Computed values

Si3Ge8C (Pm) was studied in PET-OMat-S (machine-learned potential), where its E<sub>form</sub> equals 0.20 eV/atom. C1 Co2 Mn6 N1 (P4/mmm) (lattice fixed to that of Mn<sub>6</sub>Hg<sub>2</sub>CN) was studied in GGA-PBE, where its mean nearest-neighbour (NN) spacing equals 2.180 Å and its mean distance between the cobalt site and the 12 closest atoms equals 2.853 Å. Mn1 Ni1 P1 (P-62m) ((10-10)-plane biaxial strain: +2.4%, cell clamped out of plane) was studied in GGA-PBEsol (remark: doubtful), where its strain energy equals 16.36 meV atom⁻¹. Within PET-OMat-S (machine-learned potential), Ag3 Co3 Sn2 (Pmm2) is found to have a V/N of 16.3 Å³ per atom. Within SevenNet-l3i5 (machine-learned potential), ZnS (P63/mmc) is found to have an E − E(R3m) of 300.1 meV atom⁻¹. B1 Mo2 P1 W2 (P2<sub>1</sub>) (+0.5% axial strain in the [100] direction) was studied in r²SCAN, where its longest W–neighbour distance in the first coordination sphere equals 2.432 Å and its mean strain normal to the load axis equals -0.153 %. ordered Sn<sub>0.5</sub>Ge<sub>0.5</sub>S<sub>1.5</sub>Se<sub>0.5</sub> (Ima2) (under biaxial strain of +1.5% in the (001) plane) was studied in GGA-PBE, where its V/N equals 24.1 Å³ per atom. Within SevenNet-0 (machine-learned potential), Ag3 Br2 F1 (P-3m1) is found to have a V/N of 21.4 Å³ per atom. Within PET-OMat-S (machine-learned potential), Co1 Ni1 Ru1 Si6 (I4mm) (remark: without LO-TO splitting) is found to have a highest-frequency Γ mode without LO–TO splitting of 360 cm⁻¹. Within r²SCAN, ScAlO<sub>3</sub> (scandium aluminate) (R3c) (remark: doubtful) is found to have a conduction-band effective mass of 2.77 m_0. TiSi (Cmmm) (-3% uniaxial strain along [001], other dimensions held) was studied in PET-OMAD-S (machine-learned potential) (remark: without LO-TO splitting), where its highest-frequency Γ mode without LO–TO splitting equals 402 cm⁻¹. C1 Ge1 Si2 (R3m) (under biaxial strain of +1% in the (0001) plane) was studied in GFN1-xTB (tight binding), where its V/N equals 16.8 Å³ per atom. alpha-zirconium (P6<sub>3</sub>/mmc) (external pressure of 4 GPa) was studied in r²SCAN, where its V/N equals 22.6 Å³ per atom. Experiment gives Zr (P63/mmc) at ambient pressure a volume of 23.28 Å³/atom (diffraction). ordered AlP<sub>0.5</sub>As<sub>0.5</sub> (R3m) ((0001)-plane biaxial strain: +3%, cell clamped out of plane) was studied in GGA-PBEsol, where its mean nearest-neighbour (NN) spacing equals 2.432 Å, its shortest P nearest-neighbour distance equals 2.394 Å and its longest P–neighbour distance in the first coordination sphere equals 2.455 Å. orthorhombic tridymite (SiO2) (C2221) (+1% biaxial strain in the (001) plane) was studied in GGA-PBE, where its computed direct gap E<sub>g</sub>,dir equals 5.456 eV. In experiments on unstrained SiO2 (P42/mnm), the optical gap is 8.75 eV (single crystal, 290 K, optical absorption threshold). MnCrC2 (Amm2) was studied in GGA-PBE (remark: doubtful: it includes the strain energy of another functional's geometry), where its E<sub>form</sub> equals 0.35 eV/atom. ordered In<sub>0.5</sub>Ga<sub>0.5</sub>N (R-3m) was studied in PET-OMAD-S+D3(BJ) (machine-learned potential), where its Hill shear modulus equals 105.7 GPa, its Hill-averaged Young's modulus equals 270.3 GPa, its second-order elastic constant C<sub>11</sub> equals 354.2 GPa, its second-order elastic constant C<sub>12</sub> equals 154.0 GPa, its second-order elastic constant C<sub>13</sub> equals 103.3 GPa and its second-order elastic constant C<sub>33</sub> equals 400.3 GPa. Within revPBE, hexagonal rhenium diboride (P6<sub>3</sub>/mmc) is found to have a D(E) averaged from about 0.2 eV below to about 0.2 eV above E<sub>F</sub> of 0.207 states/eV per atom. RhPt2 (P-3m1) (+1.5% biaxial strain in the (0001) plane) was studied in CHGNet 0.3.0 (machine-learned potential) (remark: without LO-TO splitting), where its highest-frequency Γ mode without LO–TO splitting equals 164 cm⁻¹. Ba1 Cd4 La1 (F-43m) was studied in GGA-PBEsol, where its lattice parameter a equals 8.620 Å, its calculated density equals 7.529 g/cm³ and its mean nearest-neighbour (NN) spacing equals 3.209 Å. Within LDA, Ge2 Ni1 Pd2 Si1 (P-4m2) is found to have a D(E) averaged from about 0.2 eV below to about 0.2 eV above E<sub>F</sub> of 0.304 states/eV per atom. Within GGA-PBE, MgSnN2 (P3m1) is found to have a V/N of 14.4 Å³ per atom. TiNbN2 (Pmm2) was studied in rev-vdW-DF2, where its E<sub>form</sub> equals -1.48 eV/atom. Within r²SCAN, fluorite-type purple plague is found to have a second-order elastic constant C<sub>44</sub> of 57.78 GPa, a Hill-averaged Poisson ratio of 0.331, a polycrystalline longitudinal sound velocity of 4.838 km s⁻¹, a polycrystalline transverse sound velocity of 2.432 km s⁻¹ and a θ<sub>D</sub> from the mean sound velocity of 309.6 K. Experimentally, it has a Debye temperature of 297 K (CaF2 type, calorimetric, from 1.4-4.2 K heat capacity, low-temperature calorimetry).